Task: estimate the r2SCAN result for rhombohedral InTaO₃ in No. 155 (remark: doubtful: it includes the strain energy of another functional's geometry).
Answer: formation energy -2.2 eV/atom

Task: estimate the r2SCAN result for BaHfZn2 in P4/mmm.
Answer: formation energy -0.1 eV/atom

Task: estimate the r2SCAN+D3(BJ)-ATM result for Nb2Mo2O11 in R-3m.
Answer: effective mass of electrons 0.70 m_e

Q: What does r2SCAN give for NaCuH2O2 in C2?
A: The effective mass of electrons is 1.05 m_e.

Task: estimate the MACE-MPA-0 (machine-learned potential) result for orthorhombic Fe₃IrPt₃Ni₅ in No. 47.
Answer: lowest Γ-point phonon frequency excluding acoustic modes (imaginary reported as negative) 86.34 cm-1

Q: What does PBE give for Ti6BSi2 in P-62m?
A: The formation energy is -0.7 eV/atom.

Task: estimate the PET-OMat-S (machine-learned potential) result for tetragonal PbGeTi₂O₆ in No. 107 ((001)-plane biaxial strain: -1%).
Answer: V/N 14 Å³ per atom

Q: What does PBE give for hexagonal barium zirconium selenide in No. 194 (under 3 GPa)?
A: The relative change in volume ΔV/V0 is -7.275 %.

Task: estimate the MACE-MPA-0 (machine-learned potential) result for tetragonal Mn₃Se₂ in No. 99.
Answer: V/N 17 Å³ per atom

Q: What does LDA give for a freestanding sheet of germanium selenide (biaxial strain ε∥ = +2.25%)?
A: The lowest Γ-point phonon frequency excluding acoustic modes (imaginary reported as negative) is 21.27 cm-1.

Task: estimate the EAM (force field) result for orthorhombic Ni₅Al₃ in No. 65 ((001)-plane biaxial strain: -3%).
Answer: V/N 11 Å³ per atom

Task: estimate the r2SCAN result for orthorhombic TiRh₃Al₆ in No. 38 (under 5 GPa).
Answer: electronic density of states near the Fermi level (within about 0.2 eV) 0.522 states/eV per atom

Task: estimate the PET-OMat-S (machine-learned potential) result for triclinic Sn₆Pb₅Si in No. 1.
Answer: bulk modulus 31 GPa

Task: estimate the LDA result for rhombohedral InAlPAs in No. 160.
Answer: V/N 23 Å³ per atom

Task: estimate the rev-vdW-DF2 result for rhombohedral AuInNI in No. 160.
Answer: V/N 22 Å³ per atom

Q: What does PBE give for body-centered cubic niobium?
A: The V/N is 18 Å³ per atom.
Measurements on Nb (Im-3m) find a volume of 17.98 Å³/atom (diffraction).